Computed values

With GGA-PBEsol, we obtain for Ba2O6PbZr (Fm-3m, cubic) a calculated widest DOS gap near the Fermi level EF of 2.339 eV and a calculated HOMO-LUMO energy gap ΔEHL of 2.339 eV.

Calculations on LiPSe2 (Cc) (under +2.4% of biaxial strain in the (100) plane (on the ordered crystal's own axes)) with GGA-PBE yield a calculated widest DOS gap near the Fermi level EF of 1.072 eV and a calculated HOMO-LUMO energy gap ΔEHL of 1.072 eV.

Calculations on As_Te in MoSeTe (P-6m2, hexagonal) (on 1 of 8 sublattice sites) with LDA yield a calculated widest DOS gap near the Fermi level EF of 0.449 eV and a calculated HOMO-LUMO energy gap ΔEHL of 0.000 eV.

With GFN1-xTB (tight binding), we obtain for P_S (site 4 of 7) in Mo2S7SeW2 (P3m1, trigonal) (4.76% P doping) (remark: doubtful: it relaxed to a cell whose proportions differ from the given one's by over 8%) a calculated widest DOS gap near the Fermi level EF of 0.647 eV and a calculated HOMO-LUMO energy gap ΔEHL of 0.000 eV.

Calculations on Bi_Zn in MgTe3Zn2 (Imm2, orthorhombic) (on 1 of 10 sublattice sites) with GGA-PBEsol yield a calculated widest DOS gap near the Fermi level EF of 0.823 eV and a calculated HOMO-LUMO energy gap ΔEHL of 0.341 eV.

Calculations on a sheet of BiSbTe3 with HSE06@PBE yield a calculated widest DOS gap near the Fermi level EF of 1.235 eV and a calculated HOMO-LUMO energy gap ΔEHL of 1.235 eV.

Calculations on O_N (site 1 of 2) in β-N4Si3 (P6_3/m, hexagonal) (6.25% O doping) with LDA yield a calculated widest DOS gap near the Fermi level EF of 3.764 eV and a calculated HOMO-LUMO energy gap ΔEHL of 0.000 eV. In experiments on undoped N4Si3 (amorphous), the band gap is 5.0 eV (approximate value).

With GGA-PBEsol, we obtain for neutral V_Hg (next to 3 S and 1 Se) in Hg2S5SeZn4 (Cm, monoclinic) (36-atom supercell) a calculated widest DOS gap near the Fermi level EF of 0.627 eV and a calculated HOMO-LUMO energy gap ΔEHL of 0.000 eV.

With HSE06@PBE, we obtain for a neutral O interstitial in alpha-quartz SiO2 (P3121) (27-atom cell) a calculated widest DOS gap near the Fermi level EF of 7.125 eV and a calculated HOMO-LUMO energy gap ΔEHL of 7.125 eV. Experimentally, undoped SiO2 (quartz, P3121) has a band gap of 9.0 eV (approximate).

Calculations on La substituting for Lu in LuH3O3 (P63) (1 in 4) with HSE06@PBE yield a calculated widest DOS gap near the Fermi level EF of 5.688 eV and a calculated HOMO-LUMO energy gap ΔEHL of 5.688 eV.

With HSE06@PBE, we obtain for GeO8SiZr2 (I-4, tetragonal) a calculated widest DOS gap near the Fermi level EF of 6.051 eV and a calculated HOMO-LUMO energy gap ΔEHL of 6.051 eV.

With HSE06@PBE, we obtain for Ga8SSe4Te3 (P3m1, trigonal) a calculated widest DOS gap near the Fermi level EF of 0.804 eV and a calculated HOMO-LUMO energy gap ΔEHL of 0.804 eV.

With HSE06, we obtain for R8 Si (R-3, rhombohedral) a calculated widest DOS gap near the Fermi level EF of 0.244 eV and a calculated HOMO-LUMO energy gap ΔEHL of 0.244 eV. Measurements on Si (diamond cubic, Fd-3m) find a band gap of 1.1 eV.

With GGA-PBE, we obtain for neutral V_Ga (6-fold site) in AlGaO3 (Cm, monoclinic) (30-atom supercell) a calculated widest DOS gap near the Fermi level EF of 3.153 eV and a calculated HOMO-LUMO energy gap ΔEHL of 0.000 eV. Experimentally, AlGaO3 (alloy, R-3c) has a band gap of 6.45 eV (film, XPS energy-loss onset).

With GFN1-xTB (tight binding), we obtain for P_Ge (next to 3 Ge and 1 Si) in Ge2Si3 (C2/m, monoclinic) (on 1 of 12 sublattice sites) a calculated widest DOS gap near the Fermi level EF of 0.412 eV and a calculated HOMO-LUMO energy gap ΔEHL of 0.000 eV.

Calculations on As4GaIn3 (P-43m, cubic) with r2SCAN0 yield a calculated widest DOS gap near the Fermi level EF of 0.719 eV and a calculated HOMO-LUMO energy gap ΔEHL of 0.719 eV. Experiment gives As4GaIn3 (alloy, F-43m) a band gap of 0.57 eV (13 K, photoluminescence).

Calculations on GeMg2N4Si (Pc, monoclinic) with r²SCAN yield a calculated widest DOS gap near the Fermi level EF of 3.790 eV and a calculated HOMO-LUMO energy gap ΔEHL of 3.790 eV.

With HSE03, we obtain for AlInN4Sc2 (Pmm2, orthorhombic) a calculated widest DOS gap near the Fermi level EF of 2.134 eV and a calculated HOMO-LUMO energy gap ΔEHL of 2.134 eV.

With GLLB-SC, we obtain for CdS4Zn3 (P3m1, trigonal) a calculated widest DOS gap near the Fermi level EF of 3.009 eV and a calculated HOMO-LUMO energy gap ΔEHL of 3.009 eV. Experimentally, Cd0.25Zn0.75S (alloy, P63mc) has a band gap of 3.2 eV (film, optical absorption).

With GGA-PBE, we obtain for neutral V_N (next to 1 Al) in AlN5Sc2Y2 (Cm, monoclinic) (30-atom supercell) a calculated widest DOS gap near the Fermi level EF of 0.326 eV and a calculated HOMO-LUMO energy gap ΔEHL of 0.000 eV.

Calculations on Ag substituting for Cd in alpha-CdSO4 (Pmn21) (1 in 4) with r²SCAN yield a calculated widest DOS gap near the Fermi level EF of 2.950 eV and a calculated HOMO-LUMO energy gap ΔEHL of 0.000 eV.

With HSE06, we obtain for C2Na2Pd (P-3m1, trigonal) a calculated widest DOS gap near the Fermi level EF of 1.459 eV and a calculated HOMO-LUMO energy gap ΔEHL of 1.459 eV. When C2Na2Pd (P-3m1) is measured, the smallest direct gap is 2.09 eV (powder, diffuse reflectance).

Calculations on Br_Cl (4-fold site) in Cl9Cr2Rb3 (P6_3/mmc, hexagonal) (on 1 of 18 sublattice sites) with r²SCAN yield a calculated widest DOS gap near the Fermi level EF of 2.374 eV and a calculated HOMO-LUMO energy gap ΔEHL of 2.374 eV.

With HSE06@PBE, we obtain for neutral Al_Ga in AlGaN2 (P3m1, trigonal) ((0001)-oriented, in-plane biaxial strain of +0.5%, supercell size 36 atoms) a calculated widest DOS gap near the Fermi level EF of 4.302 eV and a calculated HOMO-LUMO energy gap ΔEHL of 4.302 eV.